Compound & Space group & Case & Method & Result & experimental value \\
\hline
AlBiO4 & Cmmm & - & HSE06 & computed smallest direct gap 1.377 eV & - \\
ZnHgBeS3 & Imm2 & -0.75% (100) biaxial strain & HSE06 & computed smallest direct gap 2.374 eV & - \\
Cs2CoS2F & P-3m1 & +2.25% uniaxial strain along [0001] & ωB97X & computed smallest direct gap 6.954 eV; energy relative to the unstrained cell 2.848 meV/atom; uniaxial stress, positive in tension 2.281 GPa & - \\
GeS2 & P41212 & - & PBEsol0 & computed smallest direct gap 4.054 eV & - \\
ordered In0.2Ga0.4Al0.4Sb & I-4m2 & - & HSE12s & computed smallest direct gap 1.018 eV & - \\
ordered Ga0.25Al0.75P0.5Sb0.5 & P-4m2 & - & r²SCAN & computed smallest direct gap 1.133 eV & - \\
Ga2BAs3 & I-4m2 & +1.5% (001) biaxial strain & HSE06 & computed smallest direct gap 1.292 eV & - \\
AlPS3Se & P1 & +1.6% biaxial strain in the (001) plane, other dimensions held & PBEsol0 & computed smallest direct gap 3.934 eV & - \\
InSiTe3 & P-31m & - & vdW-DF-cx & computed smallest direct gap 0.620 eV & - \\
Li2TlCl3 & Immm & - & r²SCAN & computed smallest direct gap 4.424 eV & - \\
W2Mo2S7Se & P3m1 & -0.75% biaxial strain in the (0001) plane & SCAN0 & computed smallest direct gap 2.751 eV & - \\
TeO2 & Fdd2 & -1% uniaxial deformation along [010] & HSEsol & computed smallest direct gap 5.278 eV & unstrained TeO2 (alpha-TeO2 (paratellurite), P41212): smallest direct gap 3.79 eV (powder, diffuse reflectance spectroscopy) \\
ordered Mg0.5Zn0.5S0.5Se0.5 & R3m & +3% (10-10) biaxial strain, out-of-plane dimension fixed & PBEsol & computed smallest direct gap 1.286 eV & - \\
HfLaNaO4 & P4/nmm & using the NaLaTiO4 cell parameters & DD-r2SCANH & computed smallest direct gap 5.957 eV & - \\
Al6GaBN8 & F-43m & - & HSE06 & computed smallest direct gap 4.497 eV & - \\
BiGaO4 & Cmmm & - & HSE06 & computed smallest direct gap 1.086 eV; hole mass (harmonic mean over directions) 1.367 m_e; shear modulus (Hill average) 87.67 GPa; Young's modulus (Hill average) 227.6 GPa; Poisson's ratio (Hill average) 0.298; longitudinal speed of sound in a polycrystal 6.109 km/s & - \\
Al3Ga4PAs6 & R3m & +3% uniaxial deformation along [0001] & r²SCAN & computed smallest direct gap 1.228 eV & - \\
ordered Ag2AuTa0.5Nb0.5S4 & P-4m2 & -3% (001) biaxial strain & HSE06 & computed smallest direct gap 2.524 eV; energy relative to the unstrained cell 9.324 meV/atom; mean in-plane stress, positive in tension -1.881 GPa & - \\
Ga2InN3 & Imm2 & - & mBJ & computed smallest direct gap 1.799 eV & - \\
Al2CS & P-4m2 & - & LDA & computed smallest direct gap 1.349 eV & - \\
TiTeHI & R3m & - & TASK & computed smallest direct gap 1.718 eV & - \\
Li2TeIBr5 & Cm & +2% uniaxial deformation along [100] & optB88-vdW & computed smallest direct gap 1.744 eV & - \\
BiTeF & P63mc & - & PBEsol+D3(BJ) & computed smallest direct gap 1.435 eV & - \\
In2Ca3O6 & I4/mmm & P = 6 GPa & r2SCAN+SOC & computed smallest direct gap 2.646 eV & - \\